Compound  Symmetry  Case  Method  Result  experiment
Mn2IrN  P-6m2  -  r2SCAN  lattice constant a 2.652 Å; lattice constant c 6.596 Å; density 13.07 g/cm³; mean distance to the nearest neighbour 2.112 Å  -
B11 TiAu  P4/nmm  -0.8% uniaxial strain along [001]  r2SCAN  lattice constant a 3.338 Å; lattice constant c 6.042 Å; density 12.08 g/cm³; mean distance to the nearest neighbour 2.722 Å; shortest distance from Au to its first shell of neighbours 2.722 Å; longest distance from Au to its first shell of neighbours 3.338 Å  unstrained TiAu (P4/nmm): a = 3.335, c = 6.028 Å
Co2PdNi4  I4mm  -  PBEsol  lattice constant a 2.510 Å; lattice constant c 24.61 Å; density 9.832 g/cm³; mean distance to the nearest neighbour 2.452 Å  -
tetragonal strontium aluminum niobate  P4/mmm  -1% uniaxial strain along [001]  HSE06  lattice constant a 3.928 Å; lattice constant c 7.713 Å; density 5.457 g/cm³; mean distance to the nearest neighbour 2.073 Å; shortest distance from Nb to its first shell of neighbours 1.931 Å; longest distance from Nb to its first shell of neighbours 1.964 Å  -
triclinic Mg3Zn3S5Se  P1  -  HSE06  lattice constant a 6.855 Å; lattice constant b 6.871 Å; lattice constant c 7.525 Å; density 3.226 g/cm³; mean distance to the nearest neighbour 2.384 Å; shortest distance from Mg to its first shell of neighbours 2.430 Å  -
triclinic C10H6F2N4  P-1  -  HSE06+D3  lattice constant a 5.144 Å; lattice constant b 8.557 Å; lattice constant c 11.09 Å; density 1.591 g/cm³; mean distance to the nearest neighbour 1.186 Å  a = 5.217, b = 8.701, c = 11.145 Å (single crystal, 293 K, single-crystal X-ray diffraction, on the paper's own axes)
orthorhombic In2Ga3AlAs6  C222  +3% biaxial strain in the (001) plane  HSE06  lattice constant a 5.982 Å; lattice constant b 17.95 Å; lattice constant c 5.663 Å; density 4.998 g/cm³; mean distance to the nearest neighbour 2.519 Å; shortest distance from Al to its first shell of neighbours 2.489 Å  -
Pb4SnS2Se3  R-3m  -  r2SCAN  lattice constant a 4.289 Å; lattice constant c 52.54 Å; density 7.432 g/cm³; mean distance to the nearest neighbour 3.010 Å  -
Nb5CrMn4  P4/mmm  -  PBEsol  lattice constant a 3.032 Å; lattice constant c 15.18 Å; density 8.765 g/cm³; mean distance to the nearest neighbour 2.622 Å  -
cubic TaRhCu4  F-43m  -  r2SCAN  lattice constant a 6.707 Å; density 11.85 g/cm³; mean distance to the nearest neighbour 2.503 Å  -
monoclinic CH5NO2  Pc  at 1 GPa  HSE06+D3  lattice constant a 3.615 Å; lattice constant b 4.578 Å; lattice constant c 8.903 Å; density 1.421 g/cm³; mean distance to the nearest neighbour 1.098 Å; shortest distance from C to its first shell of neighbours 1.103 Å  CH5NO2 (Pc): a = 3.775, b = 4.674, c = 9.095 Å (single crystal, 200 K, single-crystal X-ray diffraction, on the paper's own axes)
Te2SeSO8  Cm  -  r2SCAN  lattice constant a 13.03 Å; lattice constant b 6.660 Å; lattice constant c 4.434 Å; density 4.491 g/cm³; mean distance to the nearest neighbour 1.718 Å; β of the conventional cell 108.2 °  -
delta-AuSn  P63/mmc  -  r2SCAN  lattice constant a 4.357 Å; lattice constant c 5.595 Å; density 11.39 g/cm³; mean distance to the nearest neighbour 2.838 Å  a = 4.323, c = 5.517 Å (δ), density 11700 kg/m³ (δ)
tetragonal Na4UO5  I4/m  +0.75% uniaxial strain along [001]  r2SCAN  lattice constant a 7.467 Å; lattice constant c 4.667 Å; density 5.233 g/cm³; mean distance to the nearest neighbour 2.176 Å; shortest distance from O to its first shell of neighbours 2.020 Å; longest distance from O to its first shell of neighbours 2.378 Å  unstrained Na4UO5 (I4/m): a = 7.549, c = 4.637 Å (300 K, powder X-ray diffraction)
UCo2Si2  Fmmm  -  PBEsol  lattice constant a 5.418 Å; lattice constant b 5.423 Å; lattice constant c 9.481 Å; density 9.824 g/cm³; mean distance to the nearest neighbour 2.399 Å; shortest distance from Si to its first shell of neighbours 2.261 Å  -
orthorhombic BaMgS2  Pmmn  -  r2SCAN  lattice constant a 4.246 Å; lattice constant b 5.048 Å; lattice constant c 9.493 Å; density 3.685 g/cm³; mean distance to the nearest neighbour 2.645 Å  -
orthorhombic Zr2Te  Cmcm  +1.5% biaxial strain in the (010) plane  r2SCAN  lattice constant a 3.793 Å; lattice constant b 14.43 Å; lattice constant c 5.002 Å; density 7.526 g/cm³; mean distance to the nearest neighbour 3.017 Å; shortest distance from Zr to its first shell of neighbours 2.992 Å  -
monoclinic Sr5N2Se2  C2/m  at 8 GPa  HSE06  lattice constant a 13.26 Å; lattice constant b 5.034 Å; lattice constant c 7.412 Å; density 4.985 g/cm³; mean distance to the nearest neighbour 2.553 Å; shortest distance from N to its first shell of neighbours 2.366 Å  -
trigonal Sc6AsN5  P31m  -0.5% biaxial strain in the (0001) plane  HSE06  lattice constant a 6.306 Å; lattice constant c 5.481 Å; density 3.648 g/cm³; mean distance to the nearest neighbour 2.125 Å; shortest distance from As to its first shell of neighbours 2.564 Å; longest distance from As to its first shell of neighbours 2.790 Å  -
orthorhombic perovskite calcium titanate  -  -  PBEsol  lattice constant a 5.442 Å; lattice constant b 7.602 Å; lattice constant c 5.344 Å; density 4.084 g/cm³; mean distance to the nearest neighbour 2.027 Å; shortest distance from Ti to another atom 1.949 Å  a = 3.8 Å (perovskite, pseudocubic cell, true symmetry lower, on the paper's own axes), density 3.98 g/cm³ (perovskite)
monoclinic ordered BaSi0.25Ge0.75  Cm  +1.6% uniaxial strain along [010]  r2SCAN  lattice constant a 10.13 Å; lattice constant b 8.685 Å; lattice constant c 6.525 Å; density 4.993 g/cm³; mean distance to the nearest neighbour 3.028 Å; shortest distance from Ge to its first shell of neighbours 2.587 Å  -
orthorhombic Ge5Si4C  Imm2  at 2.5 GPa  r2SCAN  lattice constant a 3.727 Å; lattice constant b 3.771 Å; lattice constant c 26.62 Å; density 4.328 g/cm³; mean distance to the nearest neighbour 2.269 Å; shortest distance from Ge to its first shell of neighbours 2.167 Å  -
Sn2PtS6  -  sheet  r2SCAN  lattice constant a 3.630 Å; lattice constant b 18.76 Å; mean distance to the nearest neighbour 2.467 Å; height between the outermost atoms 2.974 Å  -
monoclinic Ba2BiTaO6  -  -  PBEsol  lattice constant a 10.39 Å; lattice constant b 6.010 Å; lattice constant c 6.089 Å; density 8.130 g/cm³; mean distance to the nearest neighbour 2.161 Å; β of the conventional cell 125.2 °  -